First-principles data

At the rSCAN level, a sheet of tolbachite (CuCl2) (1 layer thick) shows a computed band gap of 0.78 eV.

According to LDA (VWN), Al3GaN4 (space group P-43m) (remark: doubtful: it includes the strain energy of another functional's geometry) has an energy of mixing from GaN and AlN in the F-43m structure of 0.164 meV/atom.

At the GGA-PBEsol level, AlB2-type YB2 (space group P6/mmm) shows a formation energy of -0.64 eV/atom.

According to PET-MAD-S 1.6 (machine-learned potential), rhombohedral PtCoOSe (space group R3m) has a volume of 13.6 Å³/atom.

According to GGA-PBE, a (10-10) slab of Hf2InC MAX phase (space group P63/mmc) (5.8 Å slab) has a surface energy of 2.12 J/m2.

At the GGA-PBEsol level, a Sb-on-Si substitution (site 1 of 2) in monoclinic Sn2Si3Ge5 (space group C2) (1 of 9 replaced) shows a lattice constant a of 12.98 Å, a lattice constant b of 5.800 Å, a lattice constant c of 9.175 Å, a mean distance from the doped site to its 4 nearest neighbours of 2.655 Å and a change in volume per atom of 2.909 %.

At the GGA-PBE level, a neutral N monovacancy (site 3 of 5) in rhombohedral yttrium scandium aluminum nitride (YSc3AlN5) (space group R3m) (supercell size: 30 atoms) shows a computed widest gap near the Fermi level of 0.507 eV and a computed gap between filled and empty levels of 0.000 eV.

According to PBEsol0, monoclinic yttrium scandium aluminum nitride (YSc2AlN4) (space group P2/m) has a computed band gap of 1.98 eV.

According to GGA-PBE, the (110) surface of zinc-blende HgSe (space group F-43m) (19.9 Å film) has an ionization energy of 5.28 eV. In experiments on HgSe (F-43m), the ionisation energy is 5.8 eV (photoelectric threshold).

According to HSE, a sheet of monoclinic SiS2 (space group P21/c) (layer count 3) has an ionization energy of 7.18 eV.

According to MACE-MPA-0+D3(BJ) (machine-learned potential), monoclinic Sb4AsTe4Br (space group Cm) has a lowest optical phonon at the zone centre (negative if imaginary) of 40.46 cm⁻¹.

According to r²SCAN, a (1 0 0) slab of monoclinic tantalum molybdenum carbide (Ta5MoC6) (space group C2/m) (9.4 Å slab) has a work function of 4.19 eV.

According to r²SCAN, orthorhombic In4Al2B2Sb3As5 (space group Amm2) has a density of 5.281 g/cm³, a mean distance to the nearest neighbour of 2.381 Å, a lattice constant a of 8.152 Å, a lattice constant b of 8.218 Å, a lattice constant c of 11.96 Å and a mean distance from Sb to its nearest neighbour of 2.470 Å.

According to PBE+D3, the (11-20) surface of hexagonal Li3P (space group P63/mmc) (10.6 Å film) has a computed band gap of 0.99 eV.

At the EAM (force field) level, a (1 1 0) slab of CsCl-type CoAl (6.0 Å slab) shows a surface energy of 1.38 J/m2.

According to WC, neutral antisite Al on the In sublattice in orthorhombic indium aluminum antimonide (InAl3Sb4) (space group Amm2) (supercell size: 32 atoms) has a computed widest gap near the Fermi level of 0.980 eV and a computed gap between filled and empty levels of 0.980 eV.

At the r²SCAN level, trigonal magnesium tin nitride (MgSnN2) (space group P3m1) (remark: doubtful: so small a gap may close between the k-points) shows a computed band gap of 0.03 eV. In the lab, MgSnN2 (alloy, Fm-3m) shows a band gap of 2.3 eV.

At the PBEsol+D3(BJ) level, a (0 1 0) slab of monoclinic gallium aluminum arsenide (GaAl4As5) (space group Cm) (8.0 Å slab) shows a computed smallest direct gap of 1.416 eV.

According to GGA-PBEsol, monoclinic zinc tin oxide (ZnSnO3) (space group C2/m) has a formation energy of -1.60 eV/atom.

According to BLYP, a neutral Ge monovacancy (site 1 of 2) in tetragonal HfZrGe2O8 (space group I-4) (24-atom supercell, elemental reference states) (remark: doubtful: it includes the strain energy of another functional's geometry) has a formation energy of 9.99 eV.

At the MACE-MPA-0+D3(BJ) (machine-learned potential) level, Bi3Sb3SeS2Te6 (space group Cm) shows a volume of 30.4 Å³/atom.

According to PET-OMAD-S (machine-learned potential), trigonal cadmium magnesium sulfide (CdMgS2) (space group P3m1) has a formation energy of -1.03 eV/atom.

According to GGA-PBEsol, monoclinic yttrium scandium indium nitride (YScInN3) (space group P2/m) has a computed band gap of 1.03 eV.

According to r²SCAN+D3(BJ), a sheet of WSSe (space group Cm) (3 layers) (remark: doubtful: the result may have an error that comes from the set-up or the analysis) has a mean electron effective mass of 0.42 m_e.